Simulation summary

GW (G₀W₀@PBE) run on titania [P42/nmc], using the ZrO2 cell parameters finished: calculated band gap = 2.85 eV [experiment: unstrained TiO2 (phase not stated): band gap = 3.1 eV (298 K)]
HSE06@PBE run on BaSrZr2O6 [Cmmm] finished: calculated band gap = 5.01 eV
PBE run on strontium lanthanum gallate [I4mm], biaxially strained by +1.5% in the (110) plane (remark: doubtful: the step to a band edge, which was taken from another method's bands, may not hold here) finished: calculated band gap = 3.37 eV
GFN1-xTB (tight binding) run on PbSi3C2Ge2 [Amm2], external pressure of 10 GPa finished: calculated band gap = 0.00 eV
LDA run on GaAlAsBi [Pmm2], ε_[001] = +2%, uniaxial finished: calculated band gap = 0.00 eV
GW (G₀W₀@PBE) run on MoSSe [P-6m2], ε_[11-20] = -1%, uniaxial finished: calculated band gap = 1.16 eV [experiment: MoSSe (P3m1): optical gap = 1.78 eV (film, 1 layer, 0 K, photoluminescence of the neutral exciton)]
vdW-DF-cx run on Mo6C5 [C2/m], ε_[100] = +3%, uniaxial finished: calculated band gap = 0.00 eV
PBEsol run on Al4GaP4Sb [Cm], -4.5% equibiaxial strain in (001), other strain components zero (remark: doubtful: the gap is so narrow that the bands may be crossed or inverted) finished: calculated band gap = 0.05 eV
HSE06@PBE run on CdZnSi2O6 [R3] finished: calculated band gap = 4.80 eV
HSE06@PBE run on InGa2As3 [Cmc21] finished: calculated band gap = 0.88 eV
HSE06@PBE run on alpha-CsPbI3 [Pm-3m] finished: calculated band gap = 1.72 eV
HSE06@PBE run on Na2CaOF2 [P4/mmm] finished: calculated band gap = 3.77 eV
HSEsol run on TiSn3O8 [Immm], -3% uniaxial strain along [100] finished: calculated band gap = 3.49 eV
GLLB-SC run on YGaAl2N4 [P3m1] finished: calculated band gap = 3.67 eV
HSE06@PBE run on Al2PAs [R3m] finished: calculated band gap = 2.03 eV
rSCAN run on MgZn4S3Se2 [R3m], biaxially strained by -2.4% in the (0001) plane finished: calculated band gap = 2.26 eV